Simulation summary

When SnO2 (space group C222_1) is calculated with rSCAN (remark: doubtful: it includes the strain energy of another functional's geometry), the E_form is -1.42 eV/atom. In experiments on SnO2 (tetragonal, P42/mnm), the formation enthalpy is -2.006 eV/atom (298 K).
When HfFe4Al8 (space group I4/mmm) is calculated with DFT-PBE, the E_form is -0.41 eV/atom.
We ran revPBE on ordered Ge0.5Si0.5O2 (space group P2_1) (remark: doubtful: it includes the strain energy of another functional's geometry) and found that its E_form is -2.07 eV/atom.
We ran PET-OMat-S (machine-learned potential) on Sn3Ge2C9 (space group R3m) and found that its E_form is 0.99 eV/atom.
When ordered Ge0.125Si0.875C (space group R3m) is calculated with DFT-PBE, the E_form is -0.18 eV/atom.
We ran DFT-r2SCAN on ZrCrMnOs (space group I-4m2) (remark: doubtful: it includes the strain energy of another functional's geometry) and found that its E_form is 0.10 eV/atom.
When CoAl (space group P-6m2) is calculated with DFT-PBEsol, the E_form is -0.33 eV/atom. Experimentally, CoAl (Pm-3m) has a formation enthalpy of -113 kJ/mol, or -0.585 eV/atom.
When ordered Mg0.5Zn0.5Se (space group R3m) is calculated with PET-OMat-S (machine-learned potential), the E_form is -0.97 eV/atom.
We ran DFT-PBEsol on PbSnHf2O6 (space group P4/mmm) (remark: doubtful) and found that its E_form is -2.58 eV/atom.
We ran DFT-PBEsol on Li3As (space group P6_3/mmc) and found that its E_form is -0.71 eV/atom. In the lab, Li3As (P63/mmc) shows a formation enthalpy of -340 kJ/mol, or -0.881 eV/atom.
When B2 AlRu (space group Pm-3m) is calculated with rev-vdW-DF2, the E_form is -0.63 eV/atom. Measurements on AlRu (Pm-3m) find a formation enthalpy of -120 kJ/mol.
We ran r²SCAN+rVV10 on TaMoSb2Cl2 (space group P-6m2) (remark: doubtful: it includes the strain energy of another functional's geometry) and found that its E_form is -0.38 eV/atom.
When Cu2KSe2 (space group I4/mmm) is calculated with DFT-PBEsol, the E_form is -0.53 eV/atom.
We ran DFT-PBEsol on LuInGa2O6 (space group R3) and found that its E_form is -2.31 eV/atom.
We ran DFT-PBEsol on GeScGaSe4 (space group I-4m2) (remark: doubtful: it includes the strain energy of another functional's geometry) and found that its E_form is -0.76 eV/atom.
When K2S3 (space group Pnma) is calculated with DFT-PBEsol, the E_form is -0.82 eV/atom. Measurements on K2S3 (Cmc21) find a formation enthalpy of -467.3 kJ/mol (powder, 298.15 K, National Bureau of Standards selected value from evaluated thermochemical measurements).
We ran PET-MAD-S 1.6+D3(BJ) (machine-learned potential) on ScGa3Al2As6 (space group P3m1) and found that its E_form is -0.56 eV/atom.
We ran DFT-PBE on ordered Sn0.25Ge0.75Se (space group Cmmm) and found that its E_form is -0.26 eV/atom.
We ran DFT (LDA) on InP and found that its E_form is -0.22 eV/atom. In the lab, it shows a formation enthalpy of -0.46 eV/atom (298 K).
We ran DFT-PBEsol on CoCuRh4O8 (space group F-43m) and found that its E_form is -0.74 eV/atom.
When InGa2As2Sb (space group Imm2) is calculated with DFT-PBE, the E_form is -0.23 eV/atom.
We ran DFT (LDA) on spinel CuCo2O4 (remark: doubtful: it includes the strain energy of another functional's geometry) and found that its E_form is -1.28 eV/atom.
We ran AM05 on CsCl-type TiZn and found that its E_form is -0.19 eV/atom.
When Ti8Al2C3N3 (space group P-3m1) is calculated with DFT-PBE, the E_form is -1.14 eV/atom.